Nb3Ir (Pm-3n) by PW91 → density of states within about 0.4 eV of the Fermi level 0.766 states/eV per atom
LuTaO4 (P2/c), (001) surface, 10.5 Å film by GGA-PBE → calculated band gap 3.49 eV
WCrSi4 (C2/m, No. 12) by SevenNet-l3i5 (machine-learned potential) → shear modulus (Hill average) 82.51 GPa, Young's modulus (Hill average) 218.8 GPa, Poisson's ratio (Hill average) 0.326, longitudinal speed of sound in a polycrystal 6.563 km/s, transverse speed of sound in a polycrystal 3.338 km/s, elastic Debye temperature 473.5 K
In2GaAl2Sb5 (Imm2, No. 44) by r²SCAN → energy of formation -0.24 eV/atom
GaVS4 (Cmcm, No. 63), (110) surface plane, film thickness 11.3 Å by GGA-PBEsol → calculated band gap 0.71 eV
B6N3As2P (P31m, No. 157) by PET-OMat-S (machine-learned potential) → shear modulus (Hill average) 116.0 GPa, Young's modulus (Hill average) 288.5 GPa, highest zone-centre vibration of the computed cell 926.0 cm⁻¹, energy of mixing from B2NP and B2NAs in the P3m1 structure 0.118 meV/atom, Poisson's ratio (Hill average) 0.243, Vickers hardness (empirical estimate) 17.52 GPa
cotunnite (lead dichloride) (Pnma, No. 62), (010) surface plane, film thickness 4.5 Å by GGA-PBEsol → electron affinity 4.02 eV
Pb4Sn2Se4TeS (Amm2, No. 38) by LAK (remark: doubtful: it includes the strain energy of another functional's geometry) → energy of formation -0.48 eV/atom
ZnCdTeSe (Pmm2) by GGA-PBE → volume 29.6 Å³/atom
SiGe (P1, No. 1), antimony atom occupying a germanium lattice site (SbGe) (site 6 of 6), 1-in-24 replacement by PET-MAD-S 1.6 (machine-learned potential) → substitution energy 0.73 eV
Mg2Ge3O8, (100) film, about 10 Å thick (on the ordered crystal's own axes), with Zn for the outermost Mg by GGA-PBEsol → ionization energy 6.84 eV
hafnium(IV) selenide (HfSe2), titanium atom occupying a hafnium lattice site (TiHf) in a sheet, 1-in-12 replacement by GGA-PBEsol → lattice constant a 3.691 Å, height between the outermost atoms 3.155 Å, mean distance from the doped site to its 6 nearest neighbours 2.571 Å, change in area per atom -0.853 %
Sr3As4 (Fdd2, No. 43), (010) surface plane, film thickness 8.9 Å by WC → ionization energy 3.27 eV
quartz (silicon(IV) oxide) (P3_121, No. 152), (0001) surface plane, film thickness 10.9 Å by GGA-PBE → calculated band gap 3.68 eV; vs measured: SiO2 (P3221): optical gap 8.5 eV (the onset of absorption, not the exciton's peak, at 80 K, by optical absorption, on a single crystal)
MgPbSSe (R3m, No. 160), (11-20) surface plane, film thickness 6.1 Å by GGA-PBE → electron affinity 3.76 eV
MoWSe4 (P-6m2, No. 187), sulfur atom occupying a selenium lattice site (SSe) (next to 3 Mo), 1-in-16 replacement by PBE+D3(BJ) → substitution energy -0.49 eV
In2SeS (R3m, No. 160) by RPBE+D3 → calculated smallest direct gap 0.635 eV
HfZr2S6 (C2/m, No. 12) by GLLB-SC → calculated smallest direct gap 1.818 eV
CuAgBr2 (P-4m2, No. 115) by PW91 (remark: doubtful: it includes the strain energy of another functional's geometry) → energy of mixing from AgBr and CuBr in the F-43m structure 5.848 meV/atom
ScAl3N4 (P-43m, No. 215) by GGA-PBE → volume 11.6 Å³/atom
TiTa2NbAl12 (Pmmm, No. 47) by AM05 (remark: doubtful: the average over energy may be far from the value at the Fermi level itself, and can even change the other way) → density of states within about 0.4 eV of the Fermi level 0.249 states/eV per atom
La4Pt4BiSb3 (P-43m) by GGA-PBEsol → density 10.13 g/cm³, mean distance to the nearest neighbour 2.924 Å, lattice constant a 6.790 Å, mean distance from Bi to its 4 nearest neighbours 2.989 Å, mean distance from Sb to its 4 nearest neighbours 2.924 Å
CsCl-type AgLi (Pm-3m, No. 221) by PBE+D3(BJ) → density of states within about 0.4 eV of the Fermi level 0.271 states/eV per atom
Al2AsSb (Cm) by GGA-PBE → lattice constant a 14.00 Å, lattice constant b 4.232 Å, lattice constant c 7.329 Å